Mg<sub>8</sub>Hg<sub>7</sub>RhSe<sub>8</sub>S<sub>8</sub> (R3m) by r²SCAN+rVV10 -> E<sub>f</sub> -0.84 eV/atom
Mn2FeOs2Ir (C2/m) by r2SCAN -> bulk elastic modulus 231 GPa
HoWO<sub>4</sub>Br (P-1) by HSE06 (remark: 4f levels left out) -> theoretical energy gap 3.70 eV
Sc<sub>6</sub>Sb<sub>5</sub>Se (C2/m) by r²SCAN+rVV10 -> magnetic moment per atom 0.00 μB per atom
CsCuUTeS<sub>2</sub> (Cmcm) by r²SCAN+rVV10 -> atomic volume 30.6 Å3/atom
Mg<sub>4</sub>W<sub>3</sub>Mo<sub>2</sub>N<sub>10</sub>H<sub>2</sub> (P6<sub>3</sub>/mmc) by r²SCAN+rVV10 -> modulus of rigidity (G) 145 GPa, modulus of elasticity in tension 343 GPa
Sc<sub>2</sub>ZrN<sub>2</sub> (10-12) surface (P-3m1) by r²SCAN+rVV10 -> surface formation energy 1.65 J m-2
Th3SbN3 (P42/mnm) by r2SCAN -> magnetic moment per atom 0.00 μB per atom
Sc<sub>2</sub>Te (P4/nmm) by r2SCAN -> specific surface energy of the easiest face in its most favourable termination 0.31 J m-2, work function Φ for the most stable facet and termination 3.73 eV
Ca<sub>7</sub>Ag<sub>16</sub>PtTe<sub>16</sub> (C2/m) by HSEsol -> theoretical E<sub>g</sub>^SOC 0.73 eV, density 6.72 g/cc, energy above the lowest-energy combination of other phases 49 meV atom⁻¹
LiCaMg4Cr4Si5O20(AsO4) (I-4c2) by r²SCAN+U -> theoretical direct band gap 3.63 eV
YTcSi<sub>2</sub> (Cmcm) by r2SCAN -> atomic volume 18.3 Å3/atom
NaTiVO<sub>4</sub> (Pnma) by r2SCAN -> bulk elastic modulus 148 GPa
Hf<sub>5</sub>PbSnB<sub>8</sub> (P-6m2) by r2SCAN -> density 11.32 g/cc, energy above the lowest-energy combination of other phases 32 meV atom⁻¹, crystal binding energy relative to isolated atoms 6.71 eV/atom, electronic density of states at the Fermi level N(E<sub>F</sub>) 0.17 per eV per atom
hexagonal Mn<sub>3</sub>Ge (P6<sub>3</sub>/mmc) by r2SCAN -> lowest energy change on exchanging the positions of two dissimilar atoms 1.20 eV
Ti<sub>4</sub>P<sub>2</sub>N<sub>3</sub> (P6<sub>3</sub>/mmc) by r2SCAN -> density 4.76 g/cc, energy above the lowest-energy combination of other phases 153 meV atom⁻¹, crystal binding energy relative to isolated atoms 5.87 eV/atom, electronic density of states at the Fermi level N(E<sub>F</sub>) 0.61 per eV per atom
orthorhombic GaLa3OS5 (Pnma) by r2SCAN -> atomic volume 22.0 Å3/atom [experimental value: volume = 21.67 Å³/atom (diffraction)]
Rb<sub>5</sub>AsSe<sub>4</sub> (P2<sub>1</sub>) by HSE06+D3 -> theoretical direct band gap 2.57 eV, density 3.79 g/cc
AuNb<sub>3</sub>N<sub>4</sub> (R-3m) by a learned potential, on a structure that the potential relaxed and DFT didn't -> V<sub>MLIP</sub> (MLIP-relaxed geometry, not DFT-relaxed) 11.62 Å3/atom, formation energy from a machine-learning potential on its own relaxed structure without DFT relaxation -0.697 eV/atom, energy relative to competing phases from a machine-learning potential, on a geometry optimized with the potential but not with DFT 286 meV atom⁻¹
Zr4MoGe3 (I4/mcm), (310) surface by r2SCAN -> surface formation energy 1.96 J m-2
NiAs-type PtSn (P63/mmc), (10-10) surface by r2SCAN -> r2SCAN E<sub>ads</sub>(H<sub>2</sub>S, molecular) -0.16 eV
triclinic Cl28Tl4UY7 (P1) by r²SCAN+rVV10 -> density 4.05 g/cc, energy above the lowest-energy combination of other phases 11 meV atom⁻¹, crystal binding energy relative to isolated atoms 4.45 eV/atom
Ti<sub>2</sub>AuC (0001) surface (P-3m1) by r2SCAN (remark: on (0001), O next to Au, H to Au and Ti) -> dissociative chemisorption energy of H<sub>2</sub>O with fragments on neighbouring sites at the r²SCAN level 1.09 eV
NiCo<sub>2</sub>AsTe<sub>2</sub> (Cmcm) by r2SCAN -> E<sub>f</sub> -0.06 eV/atom
CaY<sub>2</sub>ScAl<sub>3</sub>HfO<sub>12</sub> (Ibca) by PBEsol, at the ground state's structure -> estimated energy separation from the Ce³⁺ 5d state to the conduction band minimum 0.68 eV
AgBiF<sub>4</sub> (Cm), spin-unpolarized by r²SCAN0 -> theoretical direct band gap 5.37 eV, density 7.13 g/cc
W<sub>24</sub>Mo<sub>3</sub>TcGeAs (P4mm) by r2SCAN -> density 17.35 g/cc, electronic density of states at the Fermi level N(E<sub>F</sub>) 0.44 per eV per atom
AgGa<sub>11</sub>O<sub>12</sub>F<sub>12</sub> (C2) by r²SCAN with spin-orbit coupling -> valence-band-edge spin splitting calculated with r²SCAN 11 meV, r²SCAN spin-splitting energy ΔE at the CBM 0.000 meV, CBM k-linear spin-splitting strength (r2SCAN+SOC) 0.01 eV Å, r2SCAN Rashba fraction of the CBM spin texture 0.00 %, valley splitting at the valence band maximum (r2SCAN) 0.000 meV
MgCd2O3 (P-3m1) by r2SCAN -> magnetic moment per atom 0.00 μB per atom
NiAs-type MgSe (P6<sub>3</sub>/mmc) by G0W0 with spin-orbit coupling -> theoretical energy gap 4.01 eV [experimental value: MgSe (zinc blende, F-43m): band gap = 4.05 eV (300 K)]
K<sub>2</sub>MgSn (Cmcm), spin-unpolarized by r2SCAN -> atomic volume 37.4 Å3/atom
Ba<sub>3</sub>Ti<sub>2</sub>O<sub>6</sub>(O<sub>2</sub>) (Cm) by r²SCAN+U+rVV10 -> atomic volume 14.4 Å3/atom